DFT results

When Pb4SnS4Se [R3m] is calculated with DFT-r2SCAN, the calculated min. direct gap is 0.428 eV. We ran RS-DDH on Lu2C3N6 [#167] (-0.8% [1-100] uniaxial strain) and found that its calculated min. direct gap is 6.426 eV. When Al7P3As4 [#160] is calculated with PET-OMAD-S (machine-learned potential), the incompressibility is 74 GPa. We ran optB88-vdW on ordered Ba0.25Sr0.25Ca0.5N2 [#3] and found that its calculated energy band gap is 0.00 eV. We ran AM05 on Y4AsS3 [#139] and found that its calculated energy band gap is 0.00 eV. When ordered ZrS1.5Te0.5 [#156] ((0001) biaxial strain, ε = +1%) is calculated with r2SCAN+rVV10, the lowest Γ-point phonon frequency excluding acoustic modes (imaginary reported as negative) is 26.00 1/cm. When Hg2AgAlS4 [#121] is calculated with DFT-HSE06, the calculated min. direct gap is 1.602 eV. When GeSnSSe [R-3m] is calculated with DFT-r2SCAN, the lowest Γ-point phonon frequency excluding acoustic modes (imaginary reported as negative) is -108.0 1/cm. When ordered Hf0.5Ti0.5SeTe [#156] is calculated with r2SCAN+D3(BJ), the cell parameter a is 3.760 Å, the c lattice constant is 12.88 Å, the density is 6.730 g/cm³ and the average nearest-neighbor distance is 2.678 Å. When Sr5AsP7 [#8] is calculated with r2SCAN+D4, the mean electronic dielectric constant ε_∞ is 7.997 and the static refractive index n(0) averaged over directions is 2.828. When ScAu4 [I4/m] is calculated with PET-MAD-S 1.6 (machine-learned potential), the largest normal-mode wavenumber at the simulation cell's Brillouin-zone center is 211.5 1/cm. When GeSi3 [P-4m2] (+0.8% uniaxial strain along [100]) is calculated with Tersoff (force field), the strain-induced change in total energy is 0.582 meV per atom and the uniaxial stress (tension positive) is 1.139 GPa. We ran DFT-r2SCAN on TaRh [#11] and found that its E_f is -0.50 eV/atom. When Pb5SnTe6 [C2/m] (+0.75% biaxial strain in the (100) plane) is calculated with DFT-HSE06, the cell volume per atom is 34.4 Å^3/atom. We ran DFT-r2SCAN on fluorite-type CoSi2 [Fm-3m] (+1% biaxial strain in the (111) plane) and found that its ρ(300 K) is 9.5 μΩ-cm. In experiments on unstrained CoSi2 (fluorite, Fm-3m), the resistivity is 15 μΩ cm (298 K, approximate). When Rh3Ir [Pm-3m] (+3% uniaxial strain along [001], other dimensions held) is calculated with GAM (remark: without LO-TO splitting), the highest-frequency Γ mode without LO–TO splitting is 229 1/cm. When SrAg2In [#216] is calculated with DFT-HSE06, the lowest Γ-point phonon frequency excluding acoustic modes (imaginary reported as negative) is 55.73 1/cm. We ran PET-OMat-S (machine-learned potential) on V8NiPd [#65] and found that its incompressibility is 178 GPa. We ran WC on MgAg2Se4 [#88] (remark: doubtful: the average over energy may be far from the value at the Fermi level itself, and can even change the other way) and found that its N(E) within ~0.4 eV of E_F is 0.330 states/eV per atom. We ran AM05 on In2Ga2N3As [#25] and found that its N(E) within ~0.2 eV of E_F is 0.107 states/eV per atom. When Bi3SbO2Te4 [#8] is calculated with DFT-PBEsol, the lowest Γ-point phonon frequency excluding acoustic modes (imaginary reported as negative) is 30.71 1/cm. When BeOsGe [I4mm] is calculated with RPA@r2SCAN, the E_f is -0.21 eV/atom. When Sc3SnO [Pm-3m] is calculated with DFT-HSE06 (remark: doubtful: it includes the strain energy of another functional's geometry), the E_f is -1.53 eV/atom. We ran optB86b-vdW on Hf5W [#123] and found that its N(E) within ~0.2 eV of E_F is 1.484 states/eV per atom. We ran DFT-PBEsol on NaIn2SbTe2 [#119] (remark: without LO-TO splitting) and found that its highest-frequency Γ mode without LO–TO splitting is 186 1/cm. We ran r2SCAN+D3(BJ) on 3R-MoS2 [#160] (+2% [0001] uniaxial strain) and found that its strain-induced change in total energy is 0.714 meV per atom and its uniaxial stress (tension positive) is 0.841 GPa. We ran DFT-HSE06 on Ba10SrLa [#139] and found that its N(E) within ~0.4 eV of E_F is 1.205 states/eV per atom. We ran TASK on Cs4TlI3Cl2 [#1] (remark: doubtful) and found that its electron effective mass m* is 1.55 m0. When IrPtCuAl [#216] is calculated with DFT-PBEsol, the Debye temperature Θ_D from the average sound velocity is 332.5 K. We ran DFT-r2SCAN on MnCo3 [#221] and found that its N(E) within ~0.2 eV of E_F is 0.752 states/eV per atom, its mean Fermi velocity ⟨v_F⟩ is 3.466 10⁵ m/s, its degree of spin polarisation around E_F is -59.35 % and its highest spin moment of any atom is 3.548 Bohr magnetons. In the lab, Co0.75Mn0.25 (alloy, Fm-3m) shows an ordered moment of 0.6 μB (for Co, average moment). When Rb2AgCuTe2 [#187] is calculated with DFT-HSE06, the calculated min. direct gap is 1.295 eV. We ran DFT (LDA) on Ba4SiGe [R-3m] and found that its E_f is -0.40 eV/atom.